Compound; Space group; Theory; Average volume per atom [Å³/atom]; experiment
rhombohedral In10MgSe10S6; R3m; r2SCAN+rVV10; 26; -
rhombohedral Zr2Be2Sb (zirconium beryllium antimonide); R-3m; r2SCAN meta-GGA; 18; -
monoclinic Ta3NbC (tantalum niobium carbide); C2/m; r2SCAN meta-GGA; 16; -
trigonal Sn4ZnPt5Pd4Sc5; P3m1; r2SCAN meta-GGA; 18; -
orthorhombic Li2Sr3B26 (lithium strontium boride); Cmmm; r2SCAN meta-GGA; 10; -
orthorhombic Bi2Ca7SiO6; Ccce; r2SCAN meta-GGA; 19; -
Mg12Ni23VO36; Amm2; r2SCAN+U; 9; -
rhombohedral Fe2S3O12; R-3; r2SCAN+rVV10; 13; volume 12.75 Å³/atom (diffraction)
tetragonal NbZnGa2 intermetallic; I4/mmm; revTPSS; 15; -
tetragonal Sr2Ta5O9 (strontium tantalum oxide); P4/mmm; r2SCAN meta-GGA; 13; -
trigonal InSbS; P3m1; r2SCAN+rVV10; 30; -
Pt3B; Cm; r2SCAN meta-GGA; 14; -
tetragonal MnGa3 intermetallic; P42/mnm; r2SCAN meta-GGA; 17; -
tetragonal Hf2CuBi2 intermetallic; I4/mmm; r2SCAN+rVV10; 24; -
tetragonal Zn5Cu7Ni14RbTe2; P4mm; r2SCAN meta-GGA; 13; -
rhombohedral MgCu3 intermetallic; R-3m; r2SCAN meta-GGA; 14; -